Calculated properties

Crystal	Space group	Method	Remark	Formation energy [eV per atom]	experimental value
Al4PAs2Sb	P-42m, No. 111	PET-OMAD-S (machine-learned potential)	-	-0.35	-
Lu4Se3S3	Pmc21, No. 26	rev-vdW-DF2	doubtful: it includes the strain energy of another functional's geometry	-1.94	-
zirconium lead oxide Zr3PbO8	C222, No. 21	DFT (PBEsol)	-	-2.79	-
scandium indium gallium nitride ScInGa2N4	I-4, No. 82	PET-MAD-S 1.6 (machine-learned potential)	-	-0.79	-
MgZn3TeSe3	Pm, No. 6	hybrid DFT (HSE06)	-	-0.91	-
PbZn3STe3	R3m, No. 160	DFT (LDA)	-	-0.37	-
potassium niobium ruthenium oxide K2NbRuO6	P4/mmm, No. 123	revTPSS	doubtful: it includes the strain energy of another functional's geometry	-1.82	-
La2AuZnAg2 intermetallic	Cm, No. 8	r2SCAN+SOC	doubtful: it includes the strain energy of another functional's geometry	-0.51	-
strontium gallium sulfide	I422, No. 97	AM05	doubtful: it includes the strain energy of another functional's geometry	-1.11	-
magnesium lanthanum nitride MgLa2N2	I4/mmm, No. 139	r2SCAN+D3(BJ)	-	-1.26	-
MgZrRuRh intermetallic	P4mm, No. 99	PET-OMat-S (machine-learned potential)	-	-0.55	-
Ni2AuIn intermetallic	P4/mmm, No. 123	DFT (r2SCAN)	-	-0.10	-
CsAuC2	P4/mmm	DFT (LDA)	-	0.31	-
PdAu2In	F-43m	PET-OMAD-S (machine-learned potential)	-	-0.26	-
ZrOHI	R-3m, No. 166	r2SCAN+D3(BJ)	-	-1.89	-
Hf2AuNi	Amm2	SevenNet-0 (machine-learned potential)	-	-0.49	-
ScAgS2	P-421m	PET-MAD-S 1.6 (machine-learned potential)	-	-1.43	-
Fr2TlInCl6	Fm-3m	hybrid DFT (HSE06)	-	-1.58	-
RhPt3Zn4 intermetallic	P4/mmm, No. 123	DFT (LDA)	-	-0.53	-
VWS3Se	P3m1, No. 156	rVV10	-	-0.86	-
In3AlP2Sb2	Pmm2, No. 25	hybrid DFT (HSE06)	doubtful: it includes the strain energy of another functional's geometry	-0.28	-
La2Co4Sb3As	Amm2	SevenNet-0 (machine-learned potential)	-	-0.60	-
Co2Ge2Si	P-3m1, No. 164	hybrid DFT (HSE06)	-	0.02	-
bismuth triselenide	P-3m1, No. 164	r2SCAN-L	doubtful: it includes the strain energy of another functional's geometry	-0.43	Bi2Se3 (R-3m): formation enthalpy -139 kJ/mol, or -0.289 eV per atom (at 298 K, by electromotive force measurements)